Compound, Symmetry, System, Functional, Remark, Result, experimental value
Br6CsV, "F-43m, no. 216", cell parameters taken from CsVCl6, DFT-PBEsol, -, calculated minimum direct energy gap 0.205 eV, -
Cs4CdZnSi2, C2/m, -, revM06, -, calculated minimum direct energy gap 2.023 eV, -
PCl5 (phosphorus pentachloride), "P21/c, no. 14", -, LC-ωPBE, -, calculated minimum direct energy gap 9.649 eV, -
SiH4, C2/c, -, mBEEF, -, calculated minimum direct energy gap 7.449 eV, -
C6H8N2S2, P21/c, at 4.5 GPa, r²SCAN+D3(BJ)-ATM, -, calculated minimum direct energy gap 1.619 eV, -
AsCaNa, "F-43m, no. 216", cell parameters taken from NaCaP, DFT-HSE06, -, calculated minimum direct energy gap 2.691 eV; median energy of optical excitations 5.112 eV, -
SrB2PbO6, R-3, +3% biaxial strain in the (0001) plane, DFT (LDA), -, calculated minimum direct energy gap 2.510 eV, -
O12Ti3Y4, "R-3, no. 148", cell parameters taken from La4Ti3O12, DFT-HSE06, -, calculated minimum direct energy gap 4.153 eV, -
C6H3F3, "C2/c, no. 15", under 2 GPa, MN12-SX, -, calculated minimum direct energy gap 5.596 eV, -
CdHgS2, "R3m, no. 160", ε_biax = +0.75% in the (10-10) plane, ωB97X, -, calculated minimum direct energy gap 5.421 eV, -
K2TeBrCl5, I4mm, "+2.4% uniaxial strain along [100], other dimensions held", B3PW91, -, calculated minimum direct energy gap 3.755 eV, -
BI3 (boron triiodide), "P63/m, no. 176", under 4 GPa, N12-SX, -, calculated minimum direct energy gap 3.109 eV, -
Ga2Te5, Cmc21, +0.8% uniaxial strain along [100], r²SCANh, -, calculated minimum direct energy gap 1.414 eV, "Ga2Te5 (I4/m): smallest direct gap = 1.36 eV (film, optical absorption corrected for scattering)"
C7H4BrNS, "P21, no. 4", -, HSE06+D3, -, calculated minimum direct energy gap 3.448 eV, -
Mg2Cd3S2Te3, R3m, on the lattice of Mg2Zn3S2Te3, DFT-HSE06, -, calculated minimum direct energy gap 1.424 eV, -
AgAuK2P2Rb2, "Pm, no. 6", ε_biax = +0.75% in the (010) plane, WC, -, calculated minimum direct energy gap 1.046 eV, -
AlAs3BGa, "Cm, no. 8", -, DFT-HSE06, -, calculated minimum direct energy gap 1.744 eV; hole effective mass mh* harmonically averaged over directions 0.209 m₀, -
AgHfS4Sc, "Imma, no. 74", -, DFT-HSE06, -, calculated minimum direct energy gap 1.581 eV, -
N2SeTi2, "P63/mmc, no. 194", -, DFT-HSE06, doubtful, calculated minimum direct energy gap 1.400 eV, -
Na2InAlTe4, I-4, -, DFT-HSE06, -, calculated minimum direct energy gap 2.556 eV; hole effective mass mh* harmonically averaged over directions 0.505 m₀, -
InLaO4Sr, "I4mm, no. 107", -, GW (G0W0 from r²SCAN), -, calculated minimum direct energy gap 5.370 eV, -
ZnO (zinc oxide), -, "[11-20], [1-100] shear strain component = +2.25%", rSCAN, -, calculated minimum direct energy gap 1.224 eV, unstrained ZnO (P63mc): band gap = 3.3 eV (298 K)
C6H10Cl4N4Pt, "P-1, no. 2", -, RS-DDH, -, calculated minimum direct energy gap 5.498 eV, -
Mg2C, Fm-3m, -, SCAN+rVV10, -, calculated minimum direct energy gap 1.956 eV, -